Simulation summary

iron(III) tantalate (FeTaO4) in Cmm2; r2SCAN (remark: not the ground state); largest spin moment on one atom: 4.164 μB; energy relative to the P21/c structure: -14.25 meV/atom [observed: FeTaO4 (P42/mnm): ordered moment = 2.96 μB (for Fe, 77 K)]
Co5Ru in P-3m1, -2.4% biaxial strain in the (0001) plane; SevenNet-l3i5 (machine-learned potential); volume: 11.2 Å³/atom
ordered CuS0.5Se0.5 in P-6m2, at 12 GPa; SevenNet-0 (machine-learned potential); volume: 16.6 Å³/atom
Fe2RbCs2F9 in P6_3/mmc; PBE+U; formation energy: -2.90 eV/atom
ordered Mo0.25W0.75S0.5Se1.5 in Pm; r2SCAN+rVV10 (remark: doubtful: it includes the strain energy of another functional's geometry); formation energy: -0.72 eV/atom
ordered Sb0.5PAs0.5Ga in Imm2; PET-OMAD-S (machine-learned potential); lowest optical phonon at the zone centre (negative if imaginary): 60.98 cm⁻¹
BiFe2AlO6 in R3, -3% biaxial strain in the (0001) plane; PBE; electron effective mass: 1.89 m_e
NiNd2P2 in Cmc2_1; PBE; lattice constant a: 4.022 Å; lattice constant b: 14.78 Å; lattice constant c: 7.206 Å
PbTaSe2 in P-6m2, -2% uniaxial strain along [11-20]; PBEsol (remark: doubtful); energy relative to the unstrained cell: 3.448 meV/atom
AgAu3Pd4 in C2/m, +3% biaxial strain in the (100) plane, other dimensions held; MACE-MPA-0 (machine-learned potential); energy relative to the unstrained cell: 24.93 meV/atom; mean in-plane stress, positive in tension: 7.332 GPa
magnesium germanium nitride (MgGeN2) in R3m, +0.8% biaxial strain in the (0001) plane; MACE-MPA-0+D3(BJ) (machine-learned potential); volume: 12.3 Å³/atom
ScGaAl2N4 in Pm; LDA; volume: 11.4 Å³/atom
ScCl in R-3m; PBE+D2; density of states within about 0.2 eV of the Fermi level: 1.739 states/eV per atom; mean Fermi velocity: 0.930 10⁵ m/s
AlPtRhFe in Pmmm, +1% uniaxial strain along [010]; PBEsol; longest distance from Pt to its first shell of neighbours: 2.837 Å; mean transverse strain: -0.368 %
ordered GaAs0.75Sb0.25 in R3m, -1.6% biaxial strain in the (0001) plane; LDA; energy relative to the unstrained cell: 5.819 meV/atom; mean in-plane stress, positive in tension: -2.532 GPa
Ni6FeMn in P4/mmm; PBE; lattice constant a: 3.559 Å; lattice constant c: 7.115 Å; density: 8.531 g/cm³; mean distance to the nearest neighbour: 2.500 Å; shortest distance from Ni to its first shell of neighbours: 2.494 Å; longest distance from Ni to its first shell of neighbours: 2.538 Å
Cu2MgSr2Bi2O8 in I4/mmm; LDA; formation energy: -2.00 eV/atom
HfCrN2 in P-3m1; PBEsol; density of states within about 0.2 eV of the Fermi level: 0.327 states/eV per atom; mean Fermi velocity: 3.820 10⁵ m/s; spin polarisation near the Fermi level: 31.75 %; largest spin moment on one atom: 2.262 μB
zincblende indium(III) arsenide in F-43m, +2.25% biaxial strain in the (110) plane; SevenNet-l3i5 (machine-learned potential) (remark: without LO-TO splitting); highest zone-center phonon: 196 cm-1 [observed: unstrained InAs (F-43m): highest zone-centre phonon = 215 cm⁻¹ (polycrystal, far-infrared reflectivity)]
BiGaRu3Y in P-6m2; PBEsol; volume: 18.5 Å³/atom
Cu3K3As2 in R-3m, -1.5% biaxial strain in the (0001) plane; SevenNet-0 (machine-learned potential); volume: 24.8 Å³/atom
ZnBeS2 in P-6m2; LDA; formation energy: -0.69 eV/atom
SnPdCu2 in F-43m; PBE; lowest optical phonon at the zone centre (negative if imaginary): 126.4 cm⁻¹
InGaTe2 in P-3m1; r2SCAN+rVV10 (remark: without LO-TO splitting); highest zone-center phonon: 247 cm-1
NbInP2I2 in P2/m; PBE+D3(BJ); volume: 25.9 Å³/atom
BaSrZr2O6 in Fm-3m; PBE0@PBE; calculated band gap: 5.83 eV
Zr2HfBa3O9 in Cmmm; PBE (remark: doubtful); hole mass (harmonic mean over directions): 1.201 m_e
Sr2ZrSnO6 in I4/m, +1.5% biaxial strain in the (001) plane; rigid-ion Morse (force field); energy relative to the unstrained cell: 5.527 meV/atom; mean in-plane stress, positive in tension: 4.195 GPa
CoRhAl2 in Imm2; MACE-MPA-0 (machine-learned potential); bulk modulus: 196 GPa
ordered Hf0.25Ti0.75Si0.75Ge0.25 in Pm, +0.8% biaxial strain in the (010) plane; PBEsol; volume: 15.6 Å³/atom
BiSbS3 in C2/m; HSE06; calculated smallest direct gap: 1.666 eV
TiFe2PbO6 in R3; PBE; density: 6.560 g/cm³; mean distance to the nearest neighbour: 1.997 Å; lattice constant a: 5.331 Å; lattice constant c: 14.28 Å; mean distance from the Ti site to its 6 nearest neighbours: 2.005 Å